DFT results

ordered Sn0.5Ge0.5Se0.5Te0.5(11-20) surface in R3m, 6.3 Å thick film by HSE → calculated VBM–CBM gap 0.91 eV
stishovite (SiO2), (100) face, 8.5 Å thick film by GLLB-SC → calculated VBM–CBM gap 8.17 eV; vs observed: bulk SiO2 (P42/mnm): optical gap = 8.75 eV (single crystal, 290 K, optical absorption threshold)
SnGeO4 in Cmmm by HSE → calculated VBM–CBM gap 2.44 eV
InSc2BN4(010) surface in Cm, 5.2 Å thick film by HSEsol (remark: doubtful: the cells may differ in a second way, such as a distortion that only some of them made, so their differences needn't come from the stated change) → calculated VBM–CBM gap 1.56 eV